Calculated properties

HSE03 predicts that LaNiCuGa (R3m) (-3% [1-100] uniaxial strain) has a V/N of 19 Å³ per atom.

SevenNet-0 (machine-learned potential) gives Hf2Nb3Mo (Cmmm) a V/N of 19 Å³ per atom.

GGA-PBEsol gives YLiSTe (R-3m) a V/N of 24 Å³ per atom.

PBEsol+D3 predicts that AuIn2AsTe2 (I-4m2) has a V/N of 31 Å³ per atom.

GGA-PBEsol gives NbVAu2Al2 (C2/m) a V/N of 16 Å³ per atom.

GFN1-xTB (tight binding) gives SnSiGe5C (Cm) a V/N of 21 Å³ per atom.

HSE predicts that Sr4CaO5 (I4/m) has a V/N of 16 Å³ per atom.

PET-OMat-S (machine-learned potential) predicts that ScNiAs (F-43m) (ε_biax = -1.5% in the (001) plane) has a V/N of 16 Å³ per atom.

GGA-PBEsol predicts that TiNi2 (Fd-3m) has a V/N of 12 Å³ per atom.

DFT-LDA predicts that MgThI6 (P-31m) has a V/N of 39 Å³ per atom.

HISS+SOC gives TaWIr6 (P-6m2) a V/N of 14 Å³ per atom.

r²SCAN predicts that MoIr5 (Cmmm) (at 16 GPa) has a V/N of 14 Å³ per atom.

r²SCAN predicts that ScAlN2 (P4/mmm) (at 3 gigapascals) has a V/N of 10 Å³ per atom.

GGA-PBEsol gives CsKTe (P42/mmc) a V/N of 51 Å³ per atom.

HSE gives Cd3Hg3S4Se2 (P3m1) a V/N of 27 Å³ per atom.

r²SCAN gives Nb2WCN2 (Pm) a V/N of 11 Å³ per atom.

r2SCAN+D3(BJ)-ATM predicts that Cu3AgIn (Cm) (at 20 gigapascals) has a V/N of 13 Å³ per atom.

HSE gives VRh (Cmmm) (ε_biax = +4.5% in the (100) plane) a V/N of 14 Å³ per atom. When unstrained VRh (P4/mmm) is measured, the volume is 13.58 Å³/atom (diffraction).

GGA-PBEsol gives Ni3Ge (P63/mmc) a V/N of 11 Å³ per atom.

HSE gives AgInTe2O8 (C2/m) (ε_biax = +3% in the (001) plane) a V/N of 18 Å³ per atom.

r2SCAN+D3(BJ) predicts that TiClI3 (P63mc) has a V/N of 41 Å³ per atom.

GGA-PBEsol predicts that B19 WIr (ε_biax = +1.5% in the (100) plane) has a V/N of 15 Å³ per atom. When unstrained WIr (Pmma) is measured, the volume is 14.78 Å³/atom (diffraction).

SCAN+rVV10 gives PbF3 (Fm-3m) a V/N of 22 Å³ per atom.

HISS predicts that FeAs2 (I4/mcm) has a V/N of 13 Å³ per atom. In experiments on FeAs2 (Pnnm), the volume is 15.23 Å³/atom (diffraction).

optB86b-vdW predicts that Sc3InN4 (Pm-3m) (at 2.5 gigapascals) has a V/N of 12 Å³ per atom.

optPBE-vdW gives TiTaNi2Al4 (Pmm2) a V/N of 15 Å³ per atom.

PET-OMAD-S (machine-learned potential) gives Ga5BN6 (P3m1) a V/N of 10 Å³ per atom.

DFT-LDA gives Ga2Te5 (digallium pentatelluride) (I4/m) a V/N of 30 Å³ per atom.

BEEF-vdW predicts that Nb2MoAu (Fm-3m) has a V/N of 18 Å³ per atom.

DFT-LDA predicts that Sc4As3S (Cmmm) has a V/N of 19 Å³ per atom.

rigid-ion Morse (force field) gives ZnSiO3 (zinc metasilicate) (C2/m) (remark: doubtful: it relaxed to a cell whose proportions differ from the given one's by over 8%) a V/N of 11 Å³ per atom. Experimentally, ZnSiO3 (C2/c) has a volume of 11.05 Å³/atom (diffraction).

r²SCAN gives TiSnO4 (Cmmm) a V/N of 11 Å³ per atom.